First-principles data

## cerium(III) bromide (CeBr<sub>3</sub>) [P6<sub>3</sub>/m]
HSE results
remark: doubtful: the run may have ended in a false, metastable or unconverged electronic or spin state
computed bandgap energy: 3.73 eV
experimental value: CeBr3 (P63/m): optical gap 3.6 eV (film, lowest absorption peak)

## HgAs<sub>2</sub> [P-3m1], (11-20) surface plane, 11.1 Å film
DFT-LDA results
computed bandgap energy: 0.00 eV